First-principles data

According to r2SCAN meta-GGA, MgHgZn₂Te₄ (space group #115) has a cell volume per atom of 31.5 Å3/atom.
At the GGA-PBEsol level, SrAl₂HfO₆ (space group #155) shows a cell volume per atom of 10.2 Å3/atom.
At the DFT-LDA level, AsGa₂AlN₄ (space group #115) (at a pressure of 3 GPa) shows a cell volume per atom of 11.6 Å3/atom.
At the revPBE+D3(BJ) level, CuO₄I (space group #121) shows a cell volume per atom of 14.6 Å3/atom.
According to GGA-PBEsol, GaAlO₃ (space group #161) ((0001) in-plane biaxial strain of -1.5%) has a cell volume per atom of 8.9 Å3/atom.
According to GGA-PBE, Cd₂SeTe (space group #156) has a cell volume per atom of 33.1 Å3/atom.
At the optB86b-vdW level, TaCrN₂ (space group #123) shows a cell volume per atom of 9.9 Å3/atom.
In experiments on unstrained GaN (P63mc), the volume is 11.52 Å³/atom (diffraction). At the MACE-MPA-0 (machine-learned potential) level, wurtzite GaN (space group P63mc) (+4.5% biaxial strain in the (0001) plane) shows a cell volume per atom of 12.6 Å3/atom.
At the r2SCAN meta-GGA level, TaVWN₃ (space group #38) (at a pressure of 1.5 GPa) shows a cell volume per atom of 9.9 Å3/atom.
As measured, Gd2O2Te (I4/mmm) has a volume of 19.67 Å³/atom (diffraction). According to r2SCAN meta-GGA, Gd₂O₂Te (gadolinium oxytelluride) (space group #139) has a cell volume per atom of 19.8 Å3/atom.
According to PET-OMat-S (machine-learned potential), PdNiGeSi (space group Pmc21) (-2.4% uniaxial strain along [100]) has a cell volume per atom of 14.3 Å3/atom.
At the GGA-PBEsol level, TaSiC₂ (space group #156) ((0001) in-plane biaxial strain of +1%) shows a cell volume per atom of 12.3 Å3/atom.
At the DFT-LDA level, TaWS₄ (space group #187) shows a cell volume per atom of 17.4 Å3/atom.
At the PET-OMat-S (machine-learned potential) level, VSi₅C₆ (space group #156) shows a cell volume per atom of 10.7 Å3/atom.
At the PET-MAD-S 1.6 (machine-learned potential) level, CdHgSSe (space group #160) ((0001) in-plane biaxial strain of -1%) shows a cell volume per atom of 27.2 Å3/atom.
When unstrained H2NiSO5 (C2/c) is measured, the volume is 9.49 Å³/atom (113 K, diffraction). According to SevenNet-0 (machine-learned potential), H₂NiSO₅ (space group #15) (uniaxial [001] strain of +2%) has a cell volume per atom of 9.9 Å3/atom.